Computed values

| compound | symmetry | system | method | remark | result | experimental value |
|---|---|---|---|---|---|---|
| hcp Mg | - | (0001)-plane biaxial strain: -3% | r²SCAN | - | volume 21.9 Å³/atom | unstrained Mg (P63/mmc): volume = 23.24 Å³/atom (diffraction) |
| rock-salt CaO | Fm-3m | at 8 GPa | GGA-PBEsol | - | calculated smallest direct gap 3.861 eV | CaO (Fm-3m) at ambient pressure: smallest direct gap = 7.08 eV (assigned to Γ though others put the least direct gap at X, at an unstated temperature) |
| Mg2Si | Fm-3m | (001)-plane biaxial strain: -2.4% | GGA-PBEsol | - | density 2.096 g/cm³; mean distance to the nearest neighbour 2.703 Å; shortest distance from Si to its first shell of neighbours 2.703 Å; longest distance from Si to its first shell of neighbours 2.703 Å; strain normal to the (001) plane 1.057 % | unstrained Mg2Si (Fm-3m): density = 1.99 g/cm³ (300 K) |
| AlIn2N2Sb | I-4m2 | - | PET-MAD-S 1.6 (machine-learned potential) | - | lowest optical phonon at the zone centre (negative if imaginary) -65.06 cm⁻¹ | - |
| B3 AlSb | - | uniaxial strain ε = +1.5% along [001] | HSE | - | calculated band gap 1.76 eV | unstrained AlSb (zincblende, F-43m): band gap = 1.58 eV (300 K) |
| cubic BaCl2 | Fm-3m | - | PBE+D3(BJ) | - | volume 32.3 Å³/atom | volume = 32.95 Å³/atom (diffraction) |
| WVTaC2 | R3m | - | r²SCAN | - | volume 11.4 Å³/atom | - |
| antifluorite K2Se | Fm-3m | - | GW (G₀W₀@PBEsol) | - | calculated smallest direct gap 3.859 eV | - |
| osbornite (TiN) | - | P = 7.5 GPa | PET-OMAD-S (machine-learned potential) | - | shear modulus (Hill average) 169.6 GPa; Young's modulus (Hill average) 426.3 GPa; elastic constant C11 643.7 GPa; elastic constant C12 116.7 GPa; elastic constant C44 125.3 GPa; Poisson's ratio (Hill average) 0.257 | TiN (Fm-3m) at ambient pressure: shear modulus = 173 GPa (Brillouin scattering), Young's modulus = 350 GPa, Poisson's ratio = 0.222 (ceramic, hot isostatically pressed at 180 MPa, about 99.3% dense, vibrating discs); TiN (cubic, Fm-3m) at ambient pressure: C11 = 625 GPa, C12 = 171 GPa, C44 = 163 GPa |
| Al5RhTa2 | P4/mmm | - | r²SCAN | - | formation energy -0.30 eV/atom | - |
| TaHf2C3 | P-3m1 | - | GGA-PBEsol | - | bulk modulus 281 GPa | - |
| Zn4Li4PN3 | P-43m | - | GGA-PBEsol | - | shear modulus (Hill average) 58.76 GPa; Young's modulus (Hill average) 148.1 GPa; highest zone-centre vibration of the computed cell 563.5 cm⁻¹; energy of mixing from LiZnP and LiZnN in the F-43m structure 99.81 meV/atom; Poisson's ratio (Hill average) 0.260; longitudinal speed of sound in a polycrystal 6.294 km/s | - |
| CaSi2 | I4/mmm | - | MACE-MPA-0 (machine-learned potential) | - | volume 24.0 Å³/atom | CaSi2 (P-3m1): volume = 22.25 Å³/atom (diffraction) |
| Zn2MgO3 | P3m1 | - | r²SCAN | - | calculated smallest direct gap 1.770 eV | Zn2MgO3 (alloy, P63mc): band gap = 3.99 eV (film, optical transmission) |
| half-Heusler TiNiGe | F-43m | - | GGA-PBEsol | without LO-TO splitting | highest zone-center phonon 289 cm-1 | - |
| antiperovskite AlLa3N | Pm-3m | - | r²SCAN | - | density of states within about 0.2 eV of the Fermi level 0.443 states/eV per atom; shear modulus (Hill average) 45.46 GPa; Young's modulus (Hill average) 111.9 GPa; elastic constant C11 137.2 GPa; elastic constant C12 35.08 GPa; elastic constant C44 42.09 GPa | - |